Calculations on hexagonal perovskite Ba3MgSb2O9 with HSE yield a calculated minimum direct energy gap of 4.82 eV. With HSE, we obtain for Zn4Al2O7 (P63/mmc) a calculated minimum direct energy gap of 3.31 eV. Calculations on Al2SbP (I-42d) with HSE06+D3 yield a calculated minimum direct energy gap of 1.74 eV, a calculated SOC-corrected band gap of 1.64 eV, a D_calc of 3.64 g cm⁻³ and an energy relative to competing phases of 32 meV atom⁻¹. Calculations on AuI (P42/ncm) with HSE yield a calculated minimum direct energy gap of 2.61 eV. Calculations on LiNbO2 (P63/mmc) with HSE yield a calculated minimum direct energy gap of 2.44 eV, a calculated SOC-corrected band gap of 2.38 eV, a D_calc of 5.81 g cm⁻³ and an energy relative to competing phases of -118 meV atom⁻¹. Calculations on RbNbO(P2O7) (P21/c) with HSE yield a calculated minimum direct energy gap of 5.13 eV. With HSE06+D3, we obtain for HfSnO3 (R-3) a calculated minimum direct energy gap of 3.98 eV, a D_calc of 6.93 g cm⁻³ and an energy relative to competing phases of 171 meV atom⁻¹. With HSE, we obtain for Cu2Ga2Se3S (C2) a calculated minimum direct energy gap of 1.54 eV. Experiment gives CuGaS0.5Se1.5 (alloy, I-42d) a band gap of 1.87 eV (experimental value quoted from Samanta). Calculations on SrMg2F6 (P-31m) with r²SCAN yield a calculated minimum direct energy gap of 8.10 eV. Calculations on CaFe2O4-type BaLa2O4 with r²SCAN yield a calculated minimum direct energy gap of 3.69 eV. With HSE, we obtain for Y3InO6 (Cmc21) a calculated minimum direct energy gap of 4.14 eV and a calculated SOC-corrected band gap of 4.03 eV. When Y1.5In0.5O3 (alloy, Ia-3) is measured, the band gap is 4.7 eV (film, UV-vis transmission). With HSE, we obtain for Sr3ThSe7 (Imm2) a calculated minimum direct energy gap of 1.42 eV.